Computed values

Crystal; Symmetry; Case; expt.; Functional; Remark; Result
YPt5As; P4/mmm; -; -; MACE-MPA-0 (machine-learned potential); -; "elastic tensor component C44 51.37 GPa; polycrystalline Poisson's ratio ν (Hill average) 0.366; polycrystalline P-wave velocity 4.033 km/s; isotropic aggregate VS 1.853 km/s; θD from the mean sound velocity 240.0 K"
Sr2LaFeO6; Fm-3m; lattice parameters set to Ba2LaFeO6 values; -; SCAN; -; magnetization M 0.30 Bohr magnetons per atom
Nb4Mo3Pt; Pmmm; +3% (001) biaxial strain; -; MACE-MPA-0 (machine-learned potential); -; "energy difference ΔE with respect to the unstrained lattice 29.42 meV/atom; average of the two in-plane principal stresses (tension taken as positive) 8.730 GPa"
BaCa4Te5; C2/m; -; -; DFT-PBEsol; -; "lowest q = 0 optical phonon frequency ν_opt (minus sign if imaginary) 53.46 1/cm; average ε∞ 6.818; long-wavelength index of refraction (isotropic average) 2.611"
Mg4IrPtIn2; P-6m2; -; -; SCAN+rVV10; -; formation energy from the elements -0.58 eV atom⁻¹
BaSrCu2Sb2; Imm2; -; -; rev-vdW-DF2; -; density of electronic states g(E) within roughly 0.4 eV on either side of the Fermi level 0.220 states/eV per atom
BaSr3H4N4; Imm2; -; -; DFT (r2SCAN); -; "lowest q = 0 optical phonon frequency ν_opt (minus sign if imaginary) 90.35 1/cm; average ε∞ 4.091; long-wavelength index of refraction (isotropic average) 2.023"
Zr2TiPt3GeSi2; Imm2; -; -; PBEsol+DMFT; -; "long-time d-shell moment in the paramagnet (maximum over sites) 0.051 Bohr magnetons; max. instantaneous d moment 1.561 Bohr magnetons"
WMoSi2; P21/m; -; -; PET-OMat-S (machine-learned potential); -; bulk modulus 224 GPa
CsCl-type CoFe; -; -1.2% (110) biaxial strain; unstrained CoFe (Pm-3m): volume 11.66 Å³/atom (diffraction); r²SCAN+rVV10; -; V/N 11.1 Å3/atom
SrCo2In2; I4/mmm; -; -; PBEsol+DMFT; -; "long-time d-shell moment in the paramagnet (maximum over sites) 0.455 Bohr magnetons; max. instantaneous d moment 1.466 Bohr magnetons; QP mass enhancement 1.671"
Cd5Hg2S6Se; Imm2; +2% uniaxial strain along [100]; -; DFT-PBEsol; without LO-TO splitting; ω_max(Γ) 277 1/cm